Calculated properties

rock-salt InN, under 10 GPa pressure
functional: revTPSS
volume: 12.1 Å³ per atom
measured: InN (P63mc) at ambient pressure: volume 15.39 Å³/atom (diffraction)

CaNi2O4 in #88
functional: GGA-PBEsol
volume: 10.6 Å³ per atom

Ba2YNbO6 in #225, -3% [111] uniaxial strain
functional: GGA-PBEsol
lattice constant a: 8.379 Å
density: 6.245 g/cm³
mean distance to the nearest neighbour: 2.185 Å
shortest distance from O to its first shell of neighbours: 1.982 Å
longest distance from O to its first shell of neighbours: 2.207 Å
mean transverse strain: 0.930 %
measured: unstrained Ba2YNbO6 (Fm-3m): a = 8.436 Å, density 6.11 g/cm³

HfAlC2 in #166
functional: SevenNet-0 (machine-learned potential)
volume: 11.1 Å³ per atom

ZrPdSi2 in Pmc21
functional: GGA-PBE
density of states within about 0.2 eV of the Fermi level: 0.372 states/eV per atom

ordered Ta0.5Nb0.5Sb in #1, P1 configuration
functional: PET-OMat-S+D3(BJ) (machine-learned potential)
formation energy: -0.08 eV per atom

WIrAl3 in I4mm
functional: PET-OMat-S (machine-learned potential)
remark: without LO-TO splitting
highest zone-center phonon frequency: 374 cm⁻¹

YScO3 in #194, +0.8% [1-100] uniaxial strain
functional: MACE-MPA-0 (machine-learned potential)
energy relative to the unstrained cell: 0.412 meV/atom
uniaxial stress, positive in tension: 1.204 GPa

Sr2PdO3 in Immm, +2.4% biaxial strain in the (001) plane
functional: GGA-PBE
longest distance from Sr to its first shell of neighbours: 2.769 Å
strain normal to the (001) plane: -1.056 %

CdS in #186, under biaxial strain of +1% in the (10-10) plane
functional: GLLB-SC
calculated smallest direct gap: 2.291 eV
measured: unstrained CdS (sphalerite, F-43m): band gap 2.42 eV (298 K)

IrCo2Ni in #156, +0.5% [1-100] uniaxial strain
functional: GGA-PBE
mean transverse strain: -0.145 %

Fe3Co2Ni7 in Pmm2
functional: EAM (force field)
remark: without LO-TO splitting
highest zone-center phonon frequency: 311 cm⁻¹

Ca2Cu in #62, +1.2% [100] uniaxial strain
functional: GGA-PBEsol
longest distance from Ca to its first shell of neighbours: 3.353 Å

YScN2 in #156
functional: PET-MAD-S 1.6 (machine-learned potential)
shear modulus (Hill average): 133.8 GPa
Young's modulus (Hill average): 315.5 GPa
elastic constant C11: 333.6 GPa
elastic constant C12: 77.94 GPa
elastic constant C13: 73.11 GPa
elastic constant C33: 358.7 GPa

In4Ga2N3As3 in #8
functional: PET-OMAD-S (machine-learned potential)
lowest optical phonon at the zone centre (negative if imaginary): 52.95 cm⁻¹

Ga3PAs2 in P3m1
functional: SevenNet-0 (machine-learned potential)
remark: without LO-TO splitting
highest zone-center phonon frequency: 340 cm⁻¹

BiSb2Se3 in #156, at the lattice parameters of BiSb2Te3
functional: HSE
calculated band gap: 0.00 eV

MnS in #36, ε = +1% along [001], all other strain components zero
functional: SevenNet-0 (machine-learned potential)
remark: doubtful
energy relative to the unstrained cell: 0.537 meV/atom
uniaxial stress, positive in tension: 0.771 GPa

YTiAl2O6 in #121
functional: GGA-PBE
net magnetic moment: 0.10 μB per atom

Pb2HfZrO6 in #160, under 6 GPa pressure
functional: GGA-PBE
hole mass (harmonic mean over directions): 0.765 m_e

Pt3NiAl4 in #146, under biaxial strain of +0.5% in the (0001) plane
functional: EAM (force field)
energy relative to the unstrained cell: 0.247 meV/atom
mean in-plane stress, positive in tension: 0.624 GPa

Pt3Cu in #47, -2.4% [001] uniaxial strain
functional: GGA-PBE
lattice constant a: 2.773 Å
lattice constant b: 3.962 Å
lattice constant c: 5.352 Å
density: 18.32 g/cm³
mean distance to the nearest neighbour: 2.653 Å
shortest distance from Pt to its first shell of neighbours: 2.629 Å

CsAsCl4 in #65
functional: DFT-LDA
volume: 32.3 Å³ per atom

VHfS2Se2, ultrathin sheet, isotropic in-plane strain of +0.5%
functional: GGA-PBEsol
calculated band gap: 0.00 eV

ordered Cd0.5Hg0.5I2 in #115
functional: PBE+D3
formation energy: -0.69 eV per atom

YAu2 in P6/mmm, at 3 GPa
functional: GGA-PBEsol
bulk modulus: 117 GPa

Ge5Si in Imm2, -3% uniaxial strain along [100]
functional: DFT-LDA
lowest optical phonon at the zone centre (negative if imaginary): 80.41 cm⁻¹

AuCu3-type ScIn3, under biaxial strain of -1.5% in the (111) plane
functional: GGA-PBEsol
remark: doubtful
mean Fermi velocity: 5.701 10⁵ m/s

SbFeNi2O6 in #146
functional: DFT-LDA
net magnetic moment: 0.50 μB per atom

PtP2SnSe6 in #5, -1% [001] uniaxial strain
functional: rev-vdW-DF2
calculated band gap: 0.55 eV

In4Ga2P3As3 in #8, under biaxial strain of -1.5% in the (001) plane, other dimensions fixed
functional: PET-MAD-S 1.6 (machine-learned potential)
energy relative to the unstrained cell: 5.568 meV/atom
mean in-plane stress, positive in tension: -2.450 GPa

SrCaZr2O6 in #44, under 20 GPa pressure
functional: rigid-ion Morse (force field)
volume: 12.4 Å³ per atom